Formula; Space group; System; experiment; Functional; Remark; Result
tricobalt carbide (Co₃C); Pnma; -; -; r²SCAN; -; "maximum atomic magnetic moment μ_max 1.38 Bohr magnetons; μ_0M_s 1.27 T; magnitude of the spin polarization at the Fermi level 60 %; lowest energy among non-FM spin configurations, referenced to FM 43 meV per magnetic atom"
C₃PY₅; Cm; -; -; r²SCAN; -; atomic volume 21 Å^3/atom
ordered Cs₀.₅Rb₀.₅Au; R3̄m; -; -; r²SCAN; -; magnetic moment per atom 0.0 μB per atom
F₅FeMn; C2/c; -; -; r²SCAN+U; -; lowest energy among non-FM spin configurations, referenced to FM -86.5 meV per magnetic atom
MgSb₂Te₄; P3̄m1; -; -; diffusion Monte Carlo on cohesion (with LDA's fixed nodes, against r²SCAN+rVV10); -; DMC correction to E_coh -0.18 eV/atom
wurtzite indium antimonide; P6₃mc; -; -; r²SCAN+rVV10; -; magnetic moment per atom 0.0 μB per atom
Al₂BeInN₅Si; Cc; (102) facet; -; r²SCAN; -; surface energy per unit area 2.2 J m⁻²
KNbSe2; P63/mmc; -; -; r²SCAN+rVV10; -; "theoretical density 5.33 g cm⁻³; E_compound − E_competing phases 7 meV atom⁻¹; cohesive energy of the solid 4.47 eV/atom"
CuNiGa2S4; Pc; -; -; r²SCAN+rVV10; -; "maximum atomic magnetic moment μ_max 0.60 Bohr magnetons; μ_0M_s 0.00 T; magnitude of the spin polarization at the Fermi level 0.00 %; lowest energy among non-FM spin configurations, referenced to FM -6 meV per magnetic atom"
In6O8(O2); R-3; -; -; r²SCAN; -; magnetic moment per atom 0.0 μB per atom
KNa2NiO2; I4/mmm; -; -; r²SCAN; -; atomic volume 16 Å^3/atom
FeRuP3; Cmc21; -; -; r²SCAN+rVV10; -; E_f -0.4 eV/atom
ordered Ba₀.₄Sr₀.₆O; P3̄m1; -; -; r²SCAN; -; "theoretical density 5.56 g cm⁻³; E_compound − E_competing phases 13 meV atom⁻¹; cohesive energy of the solid 5.24 eV/atom"
CrNiSi₄Y₂; Pmmn; (112) facet; -; r²SCAN; -; surface energy per unit area 1.5 J m⁻²
BaCoN; Pbcm; -; -; r²SCAN; -; atomic volume 21 Å^3/atom
calcium hydride (CaH₂); P6̄2m; -; CaH2 (Pnma): volume 12.23 Å³/atom (293 K, diffraction); r²SCAN; -; atomic volume 12 Å^3/atom
LuPd2; Fd-3m; -; -; r²SCAN; -; E_f -0.8 eV/atom
Ca2SnS4; Pbam; -; -; TASK; -; theoretical offset of the lowest direct gap above the band gap from the TASK meta-GGA 0.07 eV
Nb₄S₆Te₂Ti; P6₃/mmc; -; -; GGA-PBEsol; -; "elastic shear modulus 69 GPa; elastic modulus 167 GPa"
As₂Ni₂Zn; R3m; -; -; r²SCAN+rVV10; -; E_f -0.2 eV/atom
CuO₅Sc₃; P6₃/mmc; -; -; r²SCAN; -; E_f -3.0 eV/atom
B₄Mg₅; P6/mmm; -; -; r²SCAN; -; magnetic moment per atom 0.0 μB per atom
La₃NiO₄; P3̄m1; -; -; r²SCAN; the magnetic order is undecided; "maximum atomic magnetic moment μ_max 0.43 Bohr magnetons; magnitude of the spin polarization at the Fermi level 27 %; lowest energy among non-FM spin configurations, referenced to FM -1 meV per magnetic atom"
GaITe₂Zn; C222₁; -; -; r²SCAN+rVV10; -; E_f -0.5 eV/atom
silica (SiO₂); Ama2; -; SiO2 (P42/mnm): optical gap 8.75 eV (single crystal, 290 K, optical absorption threshold); HSE; -; theoretical direct band gap 7.57 eV
HfTa₂W₃; R3m; -; -; r²SCAN; -; bulk modulus B 233 GPa
CsFe₂O₄Tl; P1; -; -; r²SCAN+rVV10; -; "maximum atomic magnetic moment μ_max 3.49 Bohr magnetons; μ_0M_s 0.00 T; lowest energy among non-FM spin configurations, referenced to FM -433 meV per magnetic atom"
CaK₃Te₇Y₃; R3m; -; -; HSE; -; "theoretical direct band gap 1.67 eV; theoretical SOC-corrected band gap 0.84 eV"
Mn5PtAs2; Amm2; -; -; r²SCAN+rVV10; -; atomic volume 16 Å^3/atom
BeH₄Mg; I4₁/a; -; -; r²SCAN; -; "theoretical density 1.37 g cm⁻³; E_compound − E_competing phases 50 meV atom⁻¹; cohesive energy of the solid 2.60 eV/atom"
O₆RuTi₂; P4̄2₁m; -; -; r²SCAN; -; "maximum atomic magnetic moment μ_max 1.07 Bohr magnetons; μ_0M_s 0.00 T; magnitude of the spin polarization at the Fermi level 0.00 %"
GeReS₂Se; P2₁/c; -; -; vdW-DF-cx; -; magnetic moment per atom 0.0 μB per atom